crystal; space group; system; theory; remark; result; lab value
tetragonal perovskite BaTiO₃; -; biaxial ε_∥ = +0.8%, (110) plane; PET-OMat-S+D3(BJ) (machine-learned potential); -; volume 13.3 Å³ per atom; unstrained BaTiO3 (P4mm): volume 12.86 Å³/atom (diffraction)
Sc3In2N5; C2/m; -; PET-OMAD-S (machine-learned potential); -; formation energy -1.15 eV per atom; -
S2 Se1 Zn3; P3m1, trigonal; -; PW91; -; volume 21.6 Å³ per atom; -
Ag2 K1 Sb1 Te4; I4̄2m, tetragonal; -; PET-OMAD-S (machine-learned potential); doubtful: it relaxed to a cell whose proportions differ from the given one's by over 8%; formation energy -0.15 eV per atom; -
InSbS4; Cmmm; -; MACE-MPA-0 (machine-learned potential); -; lowest optical phonon at the zone centre (negative if imaginary) -88.21 cm⁻¹; -
B2 Ga1 In1 N4; P3m1, trigonal; -; HSE06; -; calculated band gap 2.02 eV; -
Sr3Fe2WO9; P63/mmc; -; r2SCAN; -; magnetic moment 0.00 μB per atom; -
MgZn2O3; P-3m1; -; PBE; -; "density 5.635 g/cm³; mean distance to the nearest neighbour 2.144 Å"; -